Computed values

formula; symmetry; case; theory; remark; result; measured
SnSeS; #115; -; rev-vdW-DF2; -; volume 27.5 A^3/atom; -
pyrite-type PtO2; -; -; M06-SX; -; computed band-gap energy 1.99 eV; PtO2 (P-3m1): band gap 1.3 eV (film, optical)
PtGe3Ni2Si3; Amm2; at 8 GPa; r²SCAN; -; volume 14.0 A^3/atom; -
cubic ScPb2TaO6; Fm-3m; at 3 GPa; MVS; -; computed minimum direct energy gap 3.019 eV; -
CuSrO2; #63; at 15 GPa; r²SCAN; -; "lattice parameter a 3.307 Å; lattice parameter b 15.94 Å; unit-cell edge length c 3.827 Å; theoretical density 6.029 g/cc; ⟨dNN⟩ 2.002 Å; shortest center-to-vertex distance in the Cu coordination polyhedron 1.863 Å"; "CuSrO2 (Cmcm): a = 3.57, b = 16.32, c = 3.91 Å (300 K, on the paper's own axes); CuSrO2 (Cmcm) at ambient pressure: density 5.32 g/cm³ (single crystal, X-ray density)"
Nb3WC2N2; #156; -; SevenNet-l3i5 (machine-learned potential); without LO-TO splitting; highest phonon wavenumber at q = 0 (without LO–TO splitting) 707 cm⁻¹; -
C14H16As2S6; #2; at 4 GPa; MGGAC; -; computed minimum direct energy gap 0.942 eV; -
BiCu2TlCl6; #148; -; GGA-PBEsol; -; E_form -0.78 eV atom⁻¹; -
Pd6Sc2B; #225; -; r2SCAN-L; -; E_form -0.74 eV atom⁻¹; -
Al6Se5S; #156; +1.5% biaxial strain in the (0001) plane; HSE06+BSE; -; refractive index n at 589 nm with electron-hole interaction 2.831; -
In3TeSeS2; #1; -; MS0; doubtful: it includes the strain energy of another functional's geometry; energy per atom referenced to the P-1-ordered phase with 80% unlike pairs 0.426 meV per atom; -
RbCo2Se2; I4/mmm; on the lattice of CsCo2Se2; r²SCAN; doubtful; atomic orbital magnetic moment (most magnetic element) 0.100 Bohr magnetons; -